Sc2Au2Zn3 (C2/m) / PET-OMAD-S (machine-learned potential) / lowest optical phonon frequency at Γ (imaginary shown as negative) 64.47 cm^-1
gadolinium osmium silicide GdOs2Si2 (I4/mmm, #139), (100) surface plane, thickness t = 4.1 Å / PBEsol+SOC / DOS within ~0.2 eV of EF 0.931 states/eV per atom / maximum local spin moment 6.697 Bohr magnetons / largest orbital moment magnitude on any atom 0.095 Bohr magnetons
(100) CdC4N2H4Cl2 surface (C2/m, #12), thickness t = 5.8 Å / DFT (PBEsol) / EA 4.2 eV
(010) CdHg2S2Se surface (Cmc2_1, #36), thickness t = 7.3 Å / HSE06 hybrid DFT / mean nearest-neighbour distance 2.489 Å / distance between the top and bottom atomic planes of the slab 5.695 Å / shortest interatomic contact 2.419 Å
HgZnSSe (Pm), neutral Se-on-S antisite (next to 1 Hg and 3 Zn), 32-atom cell, from the pure elements / HSE06 hybrid DFT / defect formation enthalpy ΔHf 0.0 eV
(10-10) intermetallic NiCu5 surface (P-3m1, #164), thickness t = 8.7 Å / HSE06 hybrid DFT / DOS within ~0.2 eV of EF 0.241 states/eV per atom / spin polarization near EF -8.05 % / maximum local spin moment 1.010 Bohr magnetons
Pb3S2Br2, (001) film, about 8 Å thick (on the ordered crystal's own axes) / MS-B86bl / ionization potential (IP) 5.4 eV
(10-10) intermetallic Sc3Rh4Cu surface (R-3m, #166), thickness t = 6.4 Å / HSE06 hybrid DFT / DOS within ~0.2 eV of EF 0.360 states/eV per atom
titanium molybdenum silicide Ti3Mo2Si3 (Amm2, #38), point defect Sn_Si (site 4 of 4), 16.7% Sn substitution / r2SCAN meta-GGA / DOS within ~0.4 eV of EF 0.669 states/eV per atom
Nb2W2S7Te (P1), neutral Nb vacancy (4-fold site), 24-atom cell / r2SCAN+D3(BJ) / mean outward NN displacement Δr around the defect -0.114 Å / maximum host-atom displacement 0.442 Å
intermetallic HfTi2Ru4Al (Pmmm, #47) / DFT (PBEsol) / S-wave velocity of the polycrystalline material 3.266 km s⁻¹ / Debye temperature from elastic constants 444.7 K
strontium molybdenum oxide SrMoO4 (P2_1/c, #14), (001) surface plane, thickness t = 10.5 Å / HISS / ionization potential (IP) 9.1 eV
indium aluminum antimonide In2AlSb3 (P1, #1) / WC / DOS within ~0.4 eV of EF 0.389 states/eV per atom
plutonium manganese silicide PuMn2Si2 (I4/mmm, #139), (100) surface plane, thickness t = 3.8 Å / DFT-LDA / magnetic moment 0.3 μB per atom
LaLu3Al4O12 (Im-3m) / MS1 / hole effective mass mh* harmonically averaged over directions 0.765 m_e
MgTa2O6 (P42/mnm), As substituting for O (site 2 of 2), 1 in 24 / HSE06 hybrid DFT / computed maximum gap around the Fermi energy 1.687 eV / computed energy of the lowest unoccupied state relative to the highest occupied state 1.687 eV / net spin magnetisation per cell 1 Bohr magnetons / maximum local spin moment 0.425 Bohr magnetons; vs expt.: MgTa2O6 (P42/mnm): optical gap 4.28 eV (at an unstated temperature, from the absorption edge in transmission, on a single crystal)